[CHGNet 0.3.0 (machine-learned potential)] rhombohedral RuIr in R-3m: volume = 14.2 Å³ per atom
[revTPSS] cubic triiron silicide (Fe3Si) in Pm-3m: volume = 11.0 Å³ per atom; vs observed: Fe3Si (Fm-3m): volume = 11.24 Å³/atom (diffraction)
[WC] cubic Na2AgAsI6 in Fm-3m, at 2 GPa: volume = 35.2 Å³ per atom
[DFT-PBEsol] orthorhombic SnCSi2O8 in Pmmm: volume = 8.9 Å³ per atom
[DFT-PBE] tetragonal ordered PbHf0.5Ti0.5O3 in P4/mmm, started as Pmmm: volume = 13.5 Å³ per atom
[DFT-PBEsol] orthorhombic Ti3Cu3Ga2B in Amm2: volume = 13.3 Å³ per atom
[MACE-MPA-0+D3(BJ) (machine-learned potential)] tetragonal BaSrOS in P4/mmm: volume = 24.7 Å³ per atom
[r2SCAN+D3(BJ)] hexagonal ordered W0.5Mo0.5Se2 in P-6m2, -1% biaxial strain in the (0001) plane: volume = 20.2 Å³ per atom